lithium gadolinium oxide (LiGdO2) in Pnma was studied in HSE06 hybrid DFT, where its E_form equals -2.93 eV atom⁻¹.

indium tantalum sulfide (In3TaS2) in P-6m2 was studied in r2SCAN+rVV10, where its atomic volume equals 22.2 Å^3/atom.

Within r2SCAN with spin-orbit coupling in second variation, intermetallic Ta2MnCo3Ir2 in Fmmm is found to have an orbital magnetic moment of the most magnetic atom (r2SCAN) of 0.013 μB.

Within PBEsol+DMFT at 600 K with a fixed double counting, paramagnetic, intermetallic LuFe4Al8 in I4/mmm is found to have a DMFT gap in the paramagnetic phase of 0.0 eV, a mass renormalisation factor within DMFT of 2.6, a coefficient of the T-linear electronic heat capacity per formula unit in DMFT of 135.9 mJ/(mol K²), a largest instantaneous local magnetic moment along one axis from DMFT of 1.92 μB and a largest PM-state long-lived site magnetic moment along one axis calculated with DMFT of 1.0 μB.

intermetallic WFeCo4Ga2 in I41/amd was studied in r2SCAN meta-GGA, where its net magnetic moment μ equals 1.00 μB per atom.

Within GGA-PBE, Zr2Ta3OsSi2 in P4/mmm is found to have a density of 11.19 g/cm3, a decomposition energy (negative if stable) of 129 meV/atom, a cohesive energy of 7.31 eV atom⁻¹ and a DOS at E_F of 0.62 per eV per atom.

BaCrAs in P4/nmm was studied in r2SCAN meta-GGA, where its net magnetic moment μ equals 0.00 μB per atom.

CoGe(BO3)2 in R-3 was studied in r2SCAN+U, where its calculated band-gap energy equals 3.82 eV.

CoCr2O4 spinel was studied in PBEsol+DMFT at 600 K, paramagnetic, where its largest instantaneous local magnetic moment along one axis from DMFT equals 3.06 μB, its largest PM-state long-lived site magnetic moment along one axis calculated with DMFT equals 2.9 μB and its E_g (DMFT, paramagnetic) equals 2.4 eV. In experiments on it, the band gap is 2.5 eV (single crystal, 10 K, optical conductivity onset from reflectivity).

Within r2SCAN meta-GGA, intermetallic Mg3Ru in Pm-3m is found to have a density of 4.08 g/cm3, a cohesive energy of 2.81 eV atom⁻¹ and a DOS at E_F of 0.55 per eV per atom.

Within GGA-PBE, IrSn in P213 is found to have a density of 14.45 g/cm3, a decomposition energy (negative if stable) of 155 meV/atom, a cohesive energy of 5.30 eV atom⁻¹ and a DOS at E_F of 0.18 per eV per atom.

RbAu2As in I41/amd was studied in r2SCAN+rVV10, where its net magnetic moment μ equals 0.00 μB per atom.

rubidium lanthanum selenide (RbLaSe2) in R-3m was studied in GGA-PBE, where its net magnetic moment μ equals 0.00 μB per atom.

Within r2SCAN+rVV10, mercury cadmium fluoride (Hg2CdF6) in P-62m is found to have a net magnetic moment μ of 0.00 μB per atom.

cesium silver chloride (Cs2AgCl4) in P4/mmm was studied in r2SCAN+rVV10, where its largest atomic magnetic moment equals 0.36 μB, its magnetization equals 0.00 T and its ferromagnetic stabilization energy relative to the lowest competing magnetic order equals -12 meV per magnetic atom.

Within PBEsol+DMFT at 600 K, paramagnetic, Co(OH)2 in C2/m (double counting: following, kelvin: 600) is found to have an E_g (DMFT, paramagnetic) of 4.0 eV, a largest PM-state long-lived site magnetic moment along one axis calculated with DMFT of 2.9 μB and a largest instantaneous local magnetic moment along one axis from DMFT of 2.90 μB.

NaMnP in P4/nmm was studied in HSE06 hybrid DFT, where its net magnetic moment μ equals 0.00 μB per atom.

Within r2SCAN+rVV10, lithium calcium fluoride (LiCaF3) in Cmcm is found to have an E_form of -3.79 eV atom⁻¹.

Within r2SCAN meta-GGA, manganese arsenide (Mn3As2) in Pn-3m is found to have an atomic volume of 20.3 Å^3/atom.

Within r2SCAN+rVV10, K3Rh8As4Te4 in I4/mmm is found to have an atomic volume of 23.5 Å^3/atom.

potassium tantalum nitride (KTaN2) in I-42d was studied in r2SCANh, where its calculated E_g^dir equals 3.71 eV and its density equals 5.64 g/cm3. As measured, KTaN2 (Pbca) has a band gap of 2.5 eV (powder, diffuse reflectance).

intermetallic LiPdHg2Bi2 in P4222 was studied in GGA-PBE, where its atomic volume equals 22.9 Å^3/atom.

Li2Co2(PO4)(P2O7) in P1 (element: Li) was studied in r2SCAN+U, where its average Li binding energy equals 4.81 eV atom⁻¹, its mean deinsertion voltage from the starting composition to the Li-free host equals 4.81 V, its volume expansion on Li insertion, relative to the empty host equals -2.3 %, its energy above competing phases after complete Li removal equals 94 meV/atom and its average deinsertion voltage V_av (100% of Li removed) equals 4.81 V.

TaCoSi in Pnma was studied in r2SCAN meta-GGA, where its E_form equals -0.68 eV atom⁻¹.